With PBEsol, we obtain for Zr3Te (space group #38) a formation energy of -0.37 eV/atom.
With r2SCAN, we obtain for Ti2Si (space group #140) a formation energy of -0.71 eV/atom.
With PBEsol, we obtain for Al2IrMg2 (space group #129) a formation energy of -0.19 eV/atom.
Calculations on InHf2B (space group #194) with r2SCAN yield a formation energy of -0.51 eV/atom.
With r2SCAN, we obtain for InAgTi6 (space group #38) a formation energy of -0.03 eV/atom.
Calculations on GaZnRh2 (space group #225) with r2SCAN yield a formation energy of -0.68 eV/atom.
Calculations on Cd4Sr4SbAs3F4 (space group #99) with r²SCAN+rVV10 yield a formation energy of -2.05 eV/atom.
Calculations on Ru4YSi2 (space group #136) with r2SCAN yield a formation energy of -0.64 eV/atom.
Calculations on VTa2TiC2 (space group #156) with r2SCAN yield a formation energy of -0.63 eV/atom.
Calculations on Sc2B2O (space group #166) with r2SCAN yield a formation energy of -1.87 eV/atom.
Calculations on Mn4Zn5O9 (space group #36) with r2SCAN yield a formation energy of -1.75 eV/atom.
Calculations on AlIrRh3Ti (space group #123) with r2SCAN yield a formation energy of -0.82 eV/atom.
With vdW-DF-cx, we obtain for Ti2MgN2 (space group #164) a formation energy of -1.06 eV/atom.
With r2SCAN, we obtain for AlMg2NaS4 (space group #121) a formation energy of -1.52 eV/atom.
With r2SCAN, we obtain for ScTi2C3 (space group I4/mmm) a formation energy of -0.71 eV/atom.
With r2SCAN, we obtain for TaMnN (space group #129) a formation energy of -0.78 eV/atom.
With r2SCAN, we obtain for Sc6ON2 (space group #164) a formation energy of -1.63 eV/atom.
Calculations on gamma′-Co3Ta with r2SCAN yield a formation energy of -0.08 eV/atom.
Calculations on GaCo3C (space group #221) with PBEsol yield a formation energy of -0.17 eV/atom.
With r2SCAN, we obtain for CrB-type molybdenum monoboride a formation energy of -0.52 eV/atom. Measurements on MoB (I41/amd) find a formation enthalpy of -103.9 kJ/mol (powder, 298 K).
Calculations on CuZn2PS (space group P42/nmc) with r2SCAN yield a formation energy of -0.36 eV/atom.
Calculations on GaBiGe6O16 (space group #2) with r2SCAN yield a formation energy of -1.68 eV/atom.
With r2SCAN, we obtain for barium zincate (space group #152) a formation energy of -2.26 eV/atom.
With r2SCAN, we obtain for Ta2Ga2CuLa2NaO12 (space group #86) a formation energy of -2.74 eV/atom.